Simulation summary

Crystal  Symmetry  Case  experiment  Functional  Remark  Result
CrAu3  Pm-3m  -  -  GGA-PBEsol  -  DOS near EF (about ±0.2 eV) 0.484 states/eV per atom; mean magnitude of the group velocity on the Fermi surface 4.842 10⁵ m/s; spin polarisation near the Fermi level 3.59 %; Hill-averaged shear modulus GH 25.80 GPa; aggregate Young's modulus Y (VRH) 73.40 GPa; elastic modulus C11 176.3 GPa
BaZnGe2O6  R-3  -  -  WC  -  elastic modulus C33 192.2 GPa; elastic modulus C44 20.52 GPa; ν (Hill average) 0.307; vL (polycrystal) 5.752 km/s; vt (polycrystal) 3.036 km/s; elastic-constant Debye temperature TD 415.8 K
Ti3SSe2Te3  P3m1  on the lattice of Hf3SSe2Te3  -  HSE  -  DOS near EF (about ±0.2 eV) 0.101 states/eV per atom
B4N3P  Amm2  -  -  PET-OMat-S (machine-learned potential)  -  bulk modulus B0 264 GPa
RuRhPtAl  F-43m  -  -  SOGGA  without LO-TO splitting  ω_max(Γ) 276 cm⁻¹
chromium disilicide (CrSi2)  P4/mmm  -  CrSi2 (P6422): volume 12.02 Å³/atom (diffraction)  GGA-PBEsol  not the ground state  volume per atom 13.3 A^3/atom
barium hafnium sulfide (BaHfS3)  R-3  -  -  vdW-DF2  -  average electron effective mass 0.84 m0
TaRu7  Fm-3m  -  -  optB86b-vdW  doubtful: it includes the strain energy of another functional's geometry  formation energy per atom -0.03 eV atom⁻¹
AlGaSSe2  Pmm2  -  -  rSCAN  -  calculated energy gap 2.56 eV
YSc6InN8  C2/m  -  -  PET-OMat-S+D3(BJ) (machine-learned potential)  -  formation energy per atom -1.79 eV atom⁻¹
MnPtPdCu  F-43m  -  -  r²SCAN  not the ground state  DOS near EF (about ±0.2 eV) 0.229 states/eV per atom; mean magnitude of the group velocity on the Fermi surface 8.015 10⁵ m/s; spin polarisation near the Fermi level -1.28 %; largest atomic spin magnetic moment 4.067 μ_B
Sc4IrCu3  I4/mmm  I4/mmm order with 42% unlike pairs  -  GGA-PBEsol  -  volume per atom 16.4 A^3/atom
NiCo6Ag  P4/mmm  at 9 GPa  -  HSE  -  DOS near EF (about ±0.2 eV) 0.362 states/eV per atom; spin polarisation near the Fermi level -49.19 %; largest atomic spin magnetic moment 2.128 μ_B
Sn4S2Se5Te  P3m1  -  -  r²SCAN  -  DOS near EF (about ±0.4 eV) 0.142 states/eV per atom
In2AgSb  Amm2  on the lattice of In2AuSb  -  r²SCAN  doubtful  DOS near EF (about ±0.2 eV) 0.322 states/eV per atom
IrPd3  Pm-3m  -  -  GGA-PBEsol  -  formation energy per atom 0.14 eV atom⁻¹
Ni2MnFe  P4/mmm  -  -  HSE12  -  DOS near EF (about ±0.4 eV) 0.288 states/eV per atom; spin polarisation near the Fermi level -33.49 %; largest atomic spin magnetic moment 3.815 μ_B
NdMgPO  R-3m  +1.6% biaxial strain in the (11-20) plane, other dimensions held  -  PET-OMat-S (machine-learned potential)  -  strain energy 5.718 meV atom⁻¹; mean biaxial stress (tension positive) 2.881 GPa
VCu6In  P4/mmm  on the lattice of VPd6In  -  r²SCAN  -  magnetic moment per atom 0.32 μ_B/atom
W3Pb  Pm-3n  +0.5% biaxial strain in the (111) plane  -  r²SCAN+rVV10  -  volume per atom 17.1 A^3/atom
La4Pt2Pd2As3P  Cm  Imm2 order  -  SevenNet-l3i5 (machine-learned potential)  -  volume per atom 22.4 A^3/atom
YCuSi  P63/mmc  -  -  LDA  -  formation energy per atom -0.73 eV atom⁻¹
CaP2O4  I4/mmm  -  -  SevenNet-0 (machine-learned potential)  without LO-TO splitting  ω_max(Γ) 1100 cm⁻¹
PbCa3S4  Cmmm  -  -  BEEF-vdW  -  orientationally averaged effective hole mass (harmonic average) 0.723 m0
BaMgAsH  P4/nmm  -  -  r²SCAN  -  elastic modulus C13 26.26 GPa; elastic modulus C33 46.18 GPa; elastic modulus C44 29.20 GPa; ν (Hill average) 0.219; vL (polycrystal) 4.221 km/s; vt (polycrystal) 2.531 km/s
IrRuRh4Ni2Al8  Imm2  -  -  optB86b-vdW  -  DOS near EF (about ±0.4 eV) 0.378 states/eV per atom
Au2SnSb  P4/mmm  -  -  GGA-PBEsol  -  bulk modulus B0 92 GPa
Zr10PdPt  C2/m  -  -  PET-OMAD-S (machine-learned potential)  -  volume per atom 20.6 A^3/atom
rock-salt magnesium telluride  -  -0.5% uniaxial strain along [001]  -  r²SCAN  -  median optical transition energy 4.901 eV
Ta4RhIn  I422  -  -  optB86b-vdW  -  DOS near EF (about ±0.2 eV) 0.969 states/eV per atom
hcp ruthenium  P63/mmc  -0.8% biaxial strain in the (0001) plane  -  GGA-PBEsol  -  lowest optical phonon frequency at Γ (imaginary shown as negative) 201.6 cm⁻¹
Li3AcAs2  P-3m1  -  -  r²SCAN+SOC  -  calculated energy gap 0.90 eV